First-principles data

PBE predicts that Co2Ti2Ba2As4O in I4/mmm (-1.2% biaxial strain parallel to (001)) has a lattice parameter along the a axis of 3.990 angstrom, a c-axis length of 27.41 angstrom, a crystal density of 6.120 g/cc, an average nearest-neighbor distance of 2.497 angstrom, a shortest Ti nearest-neighbour distance of 1.995 angstrom and a longest Ti bond length in the first coordination shell of 1.995 angstrom.
r²SCAN gives Ti4GeSi7 in C2 (+1% uniaxial strain parallel to [001]) a lattice parameter along the a axis of 8.541 angstrom, a b of 8.280 angstrom, a c-axis length of 4.858 angstrom, a crystal density of 4.454 g/cc, an average nearest-neighbor distance of 2.533 angstrom and a shortest Si nearest-neighbour distance of 2.500 angstrom.
r²SCAN predicts that SnCu2Ag in P-6m2 has a lattice parameter along the a axis of 4.117 angstrom, a c-axis length of 4.843 angstrom, a crystal density of 8.260 g/cc and an average nearest-neighbor distance of 2.542 angstrom.
PBEsol gives MnP-type NiSi in Pnma (+1% uniaxial strain along [010]) a lattice parameter along the a axis of 5.116 angstrom, a b of 3.348 angstrom, a c-axis length of 5.525 angstrom, a crystal density of 6.090 g/cc, an average nearest-neighbor distance of 2.266 angstrom and a shortest Ni nearest-neighbour distance of 2.266 angstrom. Experiment gives NiSi (Pnma) a = 5.18, b = 3.34, c = 5.62 Å (diffraction, on the paper's own axes). Experiment gives unstrained NiSi (Pnma) a density of 5.92 g/cm³.
rVV10 predicts that MoWTe4 in Pmma (-0.5% uniaxial strain parallel to [001]) has a lattice parameter along the a axis of 14.25 angstrom, a b of 3.603 angstrom, a c-axis length of 6.204 angstrom, a crystal density of 8.239 g/cc, an average nearest-neighbor distance of 2.763 angstrom and a shortest Mo nearest-neighbour distance of 2.764 angstrom.
PBE gives diopside (calcium magnesium metasilicate) (+0.75% uniaxial strain parallel to [010]) a lattice parameter along the a axis of 9.871 angstrom, a b of 9.095 angstrom, a c-axis length of 5.326 angstrom, a crystal density of 3.137 g/cc, an average nearest-neighbor distance of 1.746 angstrom and a shortest Ca nearest-neighbour distance of 2.345 angstrom. As measured, CaMgSi2O6 (C2/c) has a = 9.752, b = 8.926, c = 5.248 Å (powder XRD, on the paper's own axes). As measured, unstrained CaMgSi2O6 (diopside, C2/c) has a density of 3.277 g/cm³ (298 K, X-ray diffraction).
PBEsol predicts that cadmium zirconate in R3c has a lattice parameter along the a axis of 5.552 angstrom, a c-axis length of 14.50 angstrom, a crystal density of 6.476 g/cc, an average nearest-neighbor distance of 2.090 angstrom, a shortest Zr nearest-neighbour distance of 2.056 angstrom and a longest Zr bond length in the first coordination shell of 2.160 angstrom.
PBE predicts that LaSbTe in P4/nmm (-0.8% biaxial strain parallel to (110)) has a lattice parameter along the a axis of 4.413 angstrom, a c-axis length of 9.565 angstrom, a crystal density of 6.924 g/cc, an average nearest-neighbor distance of 3.188 angstrom, a shortest Te nearest-neighbour distance of 3.230 angstrom and a longest Te bond length in the first coordination shell of 3.363 angstrom. As measured, unstrained LaSbTe (P4/nmm) has a = 4.399, c = 9.566 Å (single crystal, 273 K, single-crystal X-ray diffraction).
PBE predicts that WMoN2 in Pmma (+1.2% biaxial strain in the (010) plane) has a lattice parameter along the a axis of 5.813 angstrom, a b of 2.835 angstrom, a c-axis length of 5.009 angstrom, a crystal density of 12.38 g/cc, an average nearest-neighbor distance of 2.193 angstrom and a shortest Mo nearest-neighbour distance of 2.209 angstrom.
r²SCAN predicts that PbSi3C2Ge2 in Cmm2 (-3% uniaxial strain along [001]) has a lattice parameter along the a axis of 6.395 angstrom, a b of 7.980 angstrom, a c-axis length of 5.211 angstrom, a crystal density of 5.753 g/cc, an average nearest-neighbor distance of 2.103 angstrom and a shortest Pb nearest-neighbour distance of 2.502 angstrom.
PBE gives AlNiCoTi in P4mm a lattice parameter along the a axis of 2.985 angstrom, a c-axis length of 5.735 angstrom, a crystal density of 6.254 g/cc and an average nearest-neighbor distance of 2.531 angstrom.
PBEsol predicts that Al3Ag in C2/m (+1.6% biaxial strain parallel to (001)) has a lattice parameter along the a axis of 18.81 angstrom, a b of 2.969 angstrom, a c-axis length of 4.780 angstrom, a crystal density of 4.734 g/cc, an average nearest-neighbor distance of 2.754 angstrom and a shortest Al nearest-neighbour distance of 2.738 angstrom.
PBE gives AlGaIn2Se6 in R3 a lattice parameter along the a axis of 6.749 angstrom, a c-axis length of 18.35 angstrom, a crystal density of 5.506 g/cc, an average nearest-neighbor distance of 2.612 angstrom, a shortest In nearest-neighbour distance of 2.702 angstrom and a longest In bond length in the first coordination shell of 2.925 angstrom.
PBEsol predicts that hexagonal rhenium diboride (+2% uniaxial strain parallel to [1-100]) has a lattice parameter along the a axis of 2.936 angstrom, a c-axis length of 7.449 angstrom, a crystal density of 12.57 g/cc, an average nearest-neighbor distance of 1.960 angstrom, a shortest Re nearest-neighbour distance of 2.223 angstrom and a longest Re bond length in the first coordination shell of 2.265 angstrom. In the lab, unstrained ReB2 (P63/mmc) shows a = 2.899, c = 7.493 Å (synchrotron powder XRD). In the lab, unstrained ReB2 (hexagonal, P63/mmc) shows a density of 12.68 g/cm³ (theoretical density from lattice).
PBEsol gives Al6Zr3Hf3C10 in P-3m1 (-1% uniaxial strain parallel to [0001]) a lattice parameter along the a axis of 3.330 angstrom, a c-axis length of 27.12 angstrom, a crystal density of 6.958 g/cc, an average nearest-neighbor distance of 2.127 angstrom, a shortest Al nearest-neighbour distance of 1.923 angstrom and a longest Al bond length in the first coordination shell of 2.050 angstrom.
r²SCAN gives Ga3N2As in P3m1 (-0.5% biaxial strain in the (0001) plane) a lattice parameter along the a axis of 3.422 angstrom, a c-axis length of 8.673 angstrom, a crystal density of 5.894 g/cc, an average nearest-neighbor distance of 2.028 angstrom, a shortest N nearest-neighbour distance of 1.945 angstrom and a longest N bond length in the first coordination shell of 2.056 angstrom.
PBE+U gives Ba2ZrMnO6 in Fm-3m a lattice parameter along the a axis of 8.150 angstrom.
PBEsol predicts that CdZnO2 in P3m1 has a lattice parameter along the a axis of 3.373 angstrom, a c-axis length of 5.630 angstrom, a crystal density of 6.279 g/cc and an average nearest-neighbor distance of 2.015 angstrom.
r²SCAN gives In2Ag2Au in Aea2 (external pressure of 4 GPa) a lattice parameter along the a axis of 7.399 angstrom, a b of 5.734 angstrom, a c-axis length of 9.584 angstrom, a crystal density of 10.49 g/cc, an average nearest-neighbor distance of 2.741 angstrom and a shortest Ag nearest-neighbour distance of 2.732 angstrom.
r²SCAN predicts that Hf5N5O2 in C2/m (-1% uniaxial strain along [010]) has a lattice parameter along the a axis of 10.37 angstrom, a b of 3.021 angstrom, a c-axis length of 9.082 angstrom, a crystal density of 12.05 g/cc, an average nearest-neighbor distance of 2.156 angstrom and a shortest Hf nearest-neighbour distance of 2.104 angstrom.
PBEsol gives VTi7 in P-6m2 a lattice parameter along the a axis of 2.874 angstrom, a c-axis length of 18.20 angstrom, a crystal density of 4.924 g/cc, an average nearest-neighbor distance of 2.795 angstrom, a shortest V nearest-neighbour distance of 2.714 angstrom and a longest V bond length in the first coordination shell of 2.874 angstrom.
PBEsol predicts that RuZrSr2O6 in P4/mmm (remark: not the ground state) has a lattice parameter along the a axis of 4.014 angstrom, a c-axis length of 8.045 angstrom, a crystal density of 5.937 g/cc and an average nearest-neighbor distance of 2.149 angstrom.
PBEsol gives NiCu3Al4 in P4/mmm (+1.5% biaxial strain in the (110) plane) a lattice parameter along the a axis of 2.942 angstrom, a c-axis length of 11.85 angstrom, a crystal density of 5.789 g/cc, an average nearest-neighbor distance of 2.517 angstrom, a shortest Al nearest-neighbour distance of 2.477 angstrom and a longest Al bond length in the first coordination shell of 3.027 angstrom.
PBEsol gives CoW5 in Cmmm (external pressure of 7.5 GPa) a lattice parameter along the a axis of 3.145 angstrom, a b of 12.89 angstrom, a c-axis length of 4.322 angstrom, a crystal density of 18.54 g/cc and an average nearest-neighbor distance of 2.628 angstrom.
PBE predicts that SmPrV4Ge4 in P4/mmm has a lattice parameter along the a axis of 3.952 angstrom and a c-axis length of 11.73 angstrom.
PBEsol gives KRbY2Cd2As4 in Cm (+3% biaxial strain in the (001) plane) a lattice parameter along the a axis of 15.42 angstrom, a b of 4.250 angstrom, a c-axis length of 8.336 angstrom, a crystal density of 5.026 g/cc, an average nearest-neighbor distance of 2.878 angstrom and a shortest Rb nearest-neighbour distance of 3.318 angstrom.
r²SCAN gives yttrium chloride in P6_3/m (external pressure of 3 GPa) a lattice parameter along the a axis of 7.180 angstrom, a c-axis length of 4.013 angstrom, a crystal density of 3.619 g/cc, an average nearest-neighbor distance of 2.769 angstrom, a shortest Y nearest-neighbour distance of 2.769 angstrom and a longest Y bond length in the first coordination shell of 2.852 angstrom. As measured, YCl3 (monoclinic, C2/m) at ambient pressure has a density of 2.61 g/cm³ (298 K, X-ray density).
LDA gives Hf2Ti7 in Amm2 a lattice parameter along the a axis of 2.849 angstrom, a b of 13.59 angstrom, a c-axis length of 7.894 angstrom, a crystal density of 7.518 g/cc, an average nearest-neighbor distance of 2.646 angstrom and a shortest Hf nearest-neighbour distance of 2.598 angstrom.
r²SCAN gives GaInAu2O4 in C2/m a lattice parameter along the a axis of 12.44 angstrom, a b of 3.151 angstrom, a c-axis length of 5.495 angstrom, a crystal density of 9.996 g/cc, an average nearest-neighbor distance of 2.039 angstrom and an angle between the a and c axes of the conventional cell of 97.85 degrees.
PBE predicts that rhombohedral barium titanate (+2% biaxial strain parallel to (0001)) has a lattice parameter along the a axis of 5.863 angstrom, a c-axis length of 7.068 angstrom, a crystal density of 5.520 g/cc, an average nearest-neighbor distance of 2.055 angstrom, a shortest Ti nearest-neighbour distance of 1.866 angstrom and a longest Ti bond length in the first coordination shell of 1.866 angstrom. When unstrained BaTiO3 (R3m) is measured, a = 5.655, c = 6.955 Å (diffraction). When unstrained BaTiO3 (tetragonal, P4mm) is measured, the density is 6.02 g/cm³ (calculated from crystal structure).
PBE predicts that Ba2Ru2N3F3 in Fmm2 has a lattice parameter along the a axis of 7.755 angstrom, a c-axis length of 7.257 angstrom, a crystal density of 4.888 g/cc, an average nearest-neighbor distance of 2.230 angstrom, a shortest Ru nearest-neighbour distance of 1.742 angstrom and a longest Ru bond length in the first coordination shell of 1.862 angstrom.
PBE predicts that AuCuPb4Sn4 in C2 (-1% biaxial strain in the (001) plane) has a lattice parameter along the a axis of 6.759 angstrom, a b of 11.80 angstrom, a c-axis length of 6.801 angstrom, a crystal density of 9.574 g/cc, an average nearest-neighbor distance of 2.852 angstrom and a shortest Sn nearest-neighbour distance of 2.746 angstrom.